Calculated properties

Crystal; Space group; System; experimental value; Functional; Remark; Result
Na21Sr2O(CN2)11(NH2); #8; -; -; r2SCAN+rVV10; -; E_form -0.67 eV per atom
zinc-blende InP; -; -; volume 25.27 Å³/atom (diffraction); HSE06 hybrid DFT; -; average volume per atom 25.7 Å3/atom
vanadium telluride V5Te4; #12; -; -; r2SCAN+rVV10; -; "maximum magnetic moment on an individual atom 2.21 μ_B; saturation magnetization 0.00 T; absolute spin polarisation at the Fermi level 0.00 %"
barium strontium oxide BaSrO2; #123; point defect Na(Sr); -; the study of a defect (r2SCAN, against HSE06's band edges, with one trapped carrier's self-interaction removed); -; ΔHf of the defect at EF = E_VBM + Eg/2 in its most favorable growth limit -1.11 eV
Sr2CuSF3; P4/nmm; -; -; r2SCAN meta-GGA; -; E_form -3.13 eV per atom
CaNi2Rh3 intermetallic; #191; (21-30) surface plane, NM calculation; -; r2SCAN meta-GGA; -; surface energy per unit area 1.96 J/m²
tantalum zinc nitride Ta2Zn2N; #164; (0001) surface plane; -; r2SCAN meta-GGA; -; electron work function 4.55 eV
NiAu2Ga6 intermetallic; #164; -; -; r2SCAN meta-GGA; -; average volume per atom 17.5 Å3/atom
gallium aluminum telluride GaAlTe2; #36; neutral point defect V(Al), Al-rich; -; r2SCAN+rVV10; -; energy of formation 2.06 eV
RhInCs2Te2Se2; #166; temperature: 300, doping: 20; -; scattering in proportion to the density of states in r2SCAN with spin-orbit coupling; -; "n-type Seebeck coefficient S (n = 10²⁰ cm⁻³, T = 300 K, scattering rate ∝ DOS) -100 μV K⁻¹; Seebeck coefficient α at 300 K for 10²⁰ cm⁻³ hole doping with relaxation time τ ∝ 1/DOS 80 μV K⁻¹"
NiZn10Si9P20; I-4; -; -; r2SCAN meta-GGA; -; magnetic moment 0.05 Bohr magnetons per atom
MgH2; Fm-3m; -; -; r2SCAN meta-GGA; -; magnetic moment 0.00 Bohr magnetons per atom
beta-AgI; -; -; formation enthalpy -14.9 kcal/mol (hexagonal); r2SCAN+rVV10; -; E_form -0.25 eV per atom
RbTlScInO4; P2/m; -; -; HSE06 hybrid DFT; -; magnetic moment 0.00 Bohr magnetons per atom
AgHgVO4; C2/c; gap: HSE06, wavelength: 352, thickness: 500; -; r2SCAN meta-GGA; -; calculated Kane parameter Ep for the transition across the lowest direct bandgap 0.01 eV
YLa3O5Te; #156; -; -; r2SCAN meta-GGA; -; magnetic moment 0.00 Bohr magnetons per atom
LaTaO4; P21; -; -; HSEsol; -; E_form -3.43 eV per atom
copper silicide Cu3Si2; #166; point defect H(i); -; r2SCAN meta-GGA; in a cell of 20 atoms; "H binding energy (one added atom) -0.62 eV; lattice volume expansion due to a single hydrogen interstitial 5.2 Å^3"
Ba10As2Se7; #14; neutral point defect V(Se), Se-rich; -; r2SCAN meta-GGA; -; energy of formation 4.97 eV
(001)-oriented Al8Sc2Mg3Te8S10 surface; #10; -; -; HSE06, as a correction to r2SCAN+rVV10; -; "ionization energy of the lowest-energy surface (HSE06) 5.81 eV; electron affinity (EA) from the HSE06 hybrid functional 4.23 eV"
Ta7InTe2; P4/mmm; -; -; r2SCAN+rVV10; -; E_form -0.11 eV per atom
titanium tin carbide Ti6Sn2C5; #164; (0001) surface plane; -; r2SCAN meta-GGA; -; electron work function 4.93 eV
Ca3Ga2As2Te2; R-3m; -; -; r2SCAN+rVV10; -; average volume per atom 26.5 Å3/atom
CaFe4Ga2 intermetallic; #136; -; -; r2SCAN meta-GGA; -; E_form -0.06 eV per atom